Cs2ThI2Br4 (C2/m, no. 12) by DFT (r2SCAN) => cell volume per atom 43.2 A^3/atom
LaBN2 (R-3m, no. 166) by DFT (r2SCAN) => cell volume per atom 16.8 A^3/atom [lab value: LaBN2 (P-1): volume 12.64 Å³/atom (diffraction)]
Fe2P-type Pd2Ge by DFT (PBEsol) => cell volume per atom 14.7 A^3/atom
Sc2SeP (R-3m, no. 166) by DFT (PBEsol) => cell volume per atom 18.9 A^3/atom
CoAl (P6/mmm) by optB86b-vdW => cell volume per atom 13.8 A^3/atom
Ti3NbCN3 (P4/mmm, no. 123) by DFT (PBEsol) => cell volume per atom 9.8 A^3/atom
Sc2ZrGaC (P4/mmm, no. 123) by r2SCAN+SOC => cell volume per atom 17.8 A^3/atom
HfCuAg3Zn (R3m, no. 160) by N12 => cell volume per atom 16.8 A^3/atom
rhombohedral Ca3SiO5, -0.5% axial strain in the [0001] direction by rigid-ion Morse (force field) => cell volume per atom 13.9 A^3/atom [lab value: unstrained Ca3SiO5 (R3m): volume 13.10 Å³/atom (diffraction)]
CuTlTe2 (I-42d, no. 122), biaxially strained by -1.5% in the (001) plane by PET-MAD-S 1.6 (machine-learned potential) => cell volume per atom 31.0 A^3/atom
WTa2V3C3 (P3m1) by PET-OMat-S (machine-learned potential) => cell volume per atom 12.2 A^3/atom
Cs2VF4 (I4/mmm, no. 139) by SCAN+rVV10 => cell volume per atom 18.7 A^3/atom